First-principles data

According to BLYP, ZnCo2O4 (space group Fd-3m) has an E$_f$ of -1.33 eV per atom.
According to r2SCAN meta-GGA, KSb (space group P2$_1$/c) has a volume per atom of 38.6 Å3/atom. In the lab, it shows a volume of 37.95 Å³/atom (diffraction).
At the RPBE level, cesium silver bismuth chloride double perovskite shows an a-axis length of 11.275 angstrom. Experimentally, Cs2AgBiCl6 (Fm-3m) has a = 10.777 Å (double perovskite).
At the DFT (PBEsol) level, TiAu2 (space group I4/mmm) shows a lattice constant c of 8.462 angstrom. Experiment gives TiAu2 (I4/mmm) a = 3.419, c = 8.514 Å (C11b).
At the r2SCAN+D4 level, cubic boron arsenide shows an a-axis length of 4.766 angstrom. Experimentally, BAs (F-43m) has a = 4.777 Å (cubic, 298 K).
At the r2SCAN+D4 level, olivine-type Tm$_2$ZnS$_4$ shows an E$_f$ of -2.00 eV per atom.
According to DFT (PBE), UN (space group Fm-3m) has an E$_f$ of -1.28 eV per atom. Measurements on it find a formation enthalpy of -69.5 kcal/mol (298 K).
According to r2SCAN with independent particles and HSE06's gap, where absorption reaches 1 per μm, zinc arsenide (Zn$_3$As$_2$) (space group P4$_2$/nmc) (at the r2SCAN geometry) has a calculated E$_g$,opt of 1.16 eV. Experiment gives Zn3As2 (tetragonal) a band gap of 0.93 eV (300 K).
At the vdW-DF3-opt2 level, pyrochlore ytterbium titanate shows a shear modulus of a randomly oriented polycrystal of 97.4 GPa, a polycrystalline elastic modulus E of 248 GPa, a Poisson's ratio of a randomly oriented polycrystal of 0.275, an elastic modulus C$_{11}$ of 324 GPa, an elastic modulus C$_{12}$ of 114 GPa and an elastic modulus C$_{13}$ of 114 GPa.
At the HSE06 hybrid DFT level, Sm$_2$Mn$_3$Sb$_4$S$_{12}$ (space group C2/m) (at the r2SCAN geometry) (remark: 4f levels left out) shows a calculated smallest direct band-gap energy E$_g$,dir of 2.03 eV. As measured, Sm2Mn3Sb4S12 (C2/m) has an optical gap of 1.5 eV.
According to HSE06+D3, Pd2ZrIn (space group Fm-3m) has an E$_f$ of -0.90 eV per atom.
At the DFT-LDA level, rock-salt tin(II) telluride shows a volume per atom of 30.3 Å3/atom. As measured, it has a volume of 31.55 Å³/atom (diffraction).
According to rVV10, D03 Fe3Ga (space group Fm-3m) has a volume per atom of 12.0 Å3/atom. When Fe3Ga (Pm-3m) is measured, the volume is 12.67 Å³/atom (diffraction).
At the r2SCAN0 level, wurtzite cadmium sulphide (at the r2SCAN+rVV10 geometry) shows a calculated energy gap of 3.15 eV. Experiment gives CdS (P63mc) a band gap of 2.42 eV (wurtzite, at Γ).
At the optB86b-vdW level, NaBa$_2$Cu$_3$S$_5$ (space group C2/m) shows a calculated smallest direct band-gap energy E$_g$,dir of 0.79 eV.
According to vdW-DF2, chalcopyrite silver thiogallate has an elastic modulus C$_{33}$ of 58.9 GPa, an elastic modulus C$_{44}$ of 22.6 GPa and an elastic modulus C$_{66}$ of 25.4 GPa. Experimentally, it has a C33 of 75.8 GPa (chalcopyrite, Brillouin scattering), a C44 of 24.9 GPa (average of published measurements) and a C66 of 30.8 GPa (chalcopyrite, Brillouin scattering).
According to DFT-LDA, 1:2 ordered perovskite barium magnesium niobate (remark: of the electrons alone, at long wavelengths) has an index of refraction (n) of 2.22 and a double refraction of 0.0343.
According to DFT (PBE), rhombohedral vanadium(III) oxide (remark: in its own antiferromagnetic order) has a net magnetization of 0.00 μB/atom.
According to r2SCAN+D4, zinc-blende CuCl (space group F-43m) has an a-axis length of 5.331 angstrom. In experiments on it, a = 5.41 Å (cF8).
At the HSEsol level, alpha-MoO3 (space group Pnma) shows a maximum phonon frequency at Γ with the non-analytical term correction of 1112 1/cm.
At the revPBE+D3 level, rock-salt calcium selenide shows a maximum phonon frequency at Γ with the non-analytical term correction of 271 1/cm and a longitudinal optical phonon frequency at the Γ point of 271 1/cm. Measurements on CaSe (Fm-3m) find a zone-centre LO phonon of 220 cm⁻¹.
At the DFT (PBE) level, L12-ordered Fe$_3$Pt shows a net magnetization of 2.12 μB/atom. As measured, Fe3Pt (Pm-3m) has a saturation moment per atom of 2.2 μB (Cu3Au (L1_2) type, ordered, extrapolated to 0 K, magnetization).
At the HSEsol level, nickel(II) orthosilicate (Ni$_2$SiO$_4$) (space group Fd-3m) shows a calculated smallest direct band-gap energy E$_g$,dir of 4.83 eV.
According to r2SCAN+rVV10, rock-salt CaTe (space group Fm-3m) has a shear modulus of a randomly oriented polycrystal of 27.4 GPa, a polycrystalline elastic modulus E of 67.5 GPa, a Poisson's ratio of a randomly oriented polycrystal of 0.230, an elastic modulus C$_{11}$ of 96.4 GPa, an elastic modulus C$_{12}$ of 14.2 GPa and an elastic modulus C$_{13}$ of 14.2 GPa.